First-principles data

- GeSiN2O in P21, (100) surface, 14.5 Å film: revPBE electron affinity 3.64 eV
- 1T-SnS2: HSE06@PBE calculated smallest direct gap 2.545 eV [measured: smallest direct gap = 2.88 eV (CdI2 type, single crystal, forbidden direct transitions, optical absorption)]
- orthorhombic MgCdZn2O4 in Amm2, No. 38, (010) surface plane, d_slab = 8.0 Å: revPBE work function 4.82 eV
- MnP-type NiGe, (100) surface plane, d_slab = 10.6 Å: PBE (remark: doubtful: it includes the strain energy of another functional's geometry) surface energy 1.68 J/m²
- tetragonal Co4HfZrSi4 in P4/mmm, No. 123: PBEsol+SOC density of states within about 0.4 eV of the Fermi level 0.574 states/eV per atom
- PbClI in Pnma, Se substituting for Cl, 1 in 8: PBE lattice constant a 8.800 Å, lattice constant b 4.444 Å, lattice constant c 10.91 Å, mean distance from the doped site to its 3 nearest neighbours 3.006 Å, change in volume per atom -1.282 %
- rhombohedral Hf3TaC4 in R-3m, No. 166, Cl dopant on a C site (next to 6 Hf), 1 of 16 replaced: PBE lattice constant a 3.286 Å, lattice constant c 32.15 Å, mean distance from the doped site to its 6 nearest neighbours 2.511 Å, change in volume per atom 2.405 %
- lonsdaleite (C) in P63/mmc, No. 194, (10-11) surface plane, hydrogen-terminated film, 6.8 Å thick: PBEsol+D3 (remark: doubtful) calculated smallest direct gap 3.655 eV [measured: C (Fd-3m): smallest direct gap = 7.06 eV (extrapolated to 0 K, by spectroscopic ellipsometry, on type IIa diamond, or 7.14 eV by another analysis of the spectra)]